Calculated properties

Within HSE06, on the structure from r2SCAN+U, of the electrons alone, at long wavelengths, Li4V7O12 [P2_1] is found to have a double refraction of 0.622 and a refractive index n of 2.431. K2NiF4-type Ba2ZrO4 was studied in r2SCAN0, of the electrons alone, at long wavelengths, where its double refraction equals 0.026 and its refractive index n equals 1.942. ZnSc2O4 [C2/m] was studied in r2SCANh, of the electrons alone, at long wavelengths, where its double refraction equals 0.054 and its refractive index n equals 2.008. Ba2YF7 [C2/c] was studied in r2SCAN0, of the electrons alone, at long wavelengths, where its double refraction equals 0.010 and its refractive index n equals 1.546. Within HSE06, on the structure from r2SCAN+U, of the electrons alone, at long wavelengths, Na4CoO3 [Cc] is found to have a double refraction of 0.020 and a refractive index n of 1.704. Within r2SCAN, of the electrons alone, at long wavelengths, orthorhombic perovskite SmScO3 is found to have a double refraction of 0.057 and a refractive index n of 2.114. In experiments on SmScO3 (Pnma), the refractive index is 2.07 (film, ellipsometry at 400 nm). Within HSE06, of the electrons alone, at long wavelengths, AgHg2GaS4 [I-42m] is found to have a double refraction of 0.025 and a refractive index n of 2.590. cubic SrTiO3 [Pm-3m] was studied in HSE06, of the electrons alone, at long wavelengths, where its double refraction equals 0.000 and its refractive index n equals 2.252. In experiments on SrTiO3 (Pm-3m), the refractive index is 2.41 (visible light). In experiments on SrTiO3 (phase not stated), the size of the birefringence is 0.0024 (single crystal, fully 18O-substituted, approximate low-temperature maximum, under 1.40 kV/cm along [110], rotating analyzer). Within r2SCAN, of the electrons alone, at long wavelengths, SrBON [P2_1/c] is found to have a double refraction of 0.131 and a refractive index n of 1.884. Within r2SCAN, of the electrons alone, at long wavelengths, Sc2GeO5 [C2/c] is found to have a double refraction of 0.020 and a refractive index n of 1.916. warwickite-type MgGaO(BO3) was studied in r2SCAN, of the electrons alone, at long wavelengths, where its double refraction equals 0.038 and its refractive index n equals 1.775. orthorhombic Bi2SiO5 [Cmc2_1] was studied in r2SCAN, of the electrons alone, at long wavelengths, where its double refraction equals 0.142 and its refractive index n equals 2.135. Within r2SCANh, of the electrons alone, at long wavelengths, SrNb6O16 [Amm2] is found to have a double refraction of 0.333 and a refractive index n of 2.306. Within HSE06, on the structure from r2SCAN+U, of the electrons alone, at long wavelengths, beta-Fe2Mo3O12 is found to have a double refraction of 0.043 and a refractive index n of 1.899. Within r2SCANh, of the electrons alone, at long wavelengths, rutile GeO2 [P42/mnm] is found to have a double refraction of 0.082 and a refractive index n of 1.956. Experimentally, GeO2 (P42/mnm) has a refractive index of 2.05 (tetragonal, rutile). Experimentally, GeO2 (hexagonal, P3121) has a size of the birefringence of 0.04. Within r2SCANh, of the electrons alone, at long wavelengths, Mg2Ge2As3P [C2] is found to have a double refraction of 0.116 and a refractive index n of 2.989. Within r2SCAN, of the electrons alone, at long wavelengths, Ba3SrNb2O9 [P-3m1] is found to have a double refraction of 0.082 and a refractive index n of 2.057. CuZn2InS4 [Pmn2_1] was studied in r2SCAN, of the electrons alone, at long wavelengths, where its double refraction equals 0.043 and its refractive index n equals 2.542. Pb2TiO4 [Pnma] was studied in HSE06, of the electrons alone, at long wavelengths, where its double refraction equals 0.090 and its refractive index n equals 2.111. BaLa2ZnO5 [I4/mcm] was studied in r2SCAN, of the electrons alone, at long wavelengths, where its double refraction equals 0.029 and its refractive index n equals 2.110. Within r2SCAN, of the electrons alone, at long wavelengths, cubic pyrochlore Ca2Ta2O7 is found to have a double refraction of 0.000 and a refractive index n of 2.117. Mg8Mn3O11 [R-3m] was studied in HSE06, on the structure from r2SCAN+U, of the electrons alone, at long wavelengths, where its double refraction equals 0.017 and its refractive index n equals 1.838. Within r2SCAN, of the electrons alone, at long wavelengths, Cu2MgGeSe4 [I-42m] is found to have a double refraction of 0.239 and a refractive index n of 3.085. Within r2SCAN, of the electrons alone, at long wavelengths, Ba5Bi2O2 [Ima2] is found to have a double refraction of 0.056 and a refractive index n of 2.738.